First-principles data

CsBi4Te6 (caesium bismuth telluride) (space group C2/m, monoclinic) by PBE0 => average volume per atom 38.0 Å³ per atom [experimental value: volume 36.49 Å³/atom (293 K, diffraction)]
AlB2-type zirconium boride (space group P6/mmm, hexagonal) by r2SCAN => average volume per atom 10.3 Å³ per atom [experimental value: volume 10.18 Å³/atom (diffraction)]
Fe7C3 (space group Pnma) by vdW-DF3-opt2 => average volume per atom 8.9 Å³ per atom [experimental value: volume 9.31 Å³/atom (diffraction)]
nitrate of potash phase II by PBE+D3 => average volume per atom 16.0 Å³ per atom [experimental value: volume 15.96 Å³/atom (298 K, diffraction)]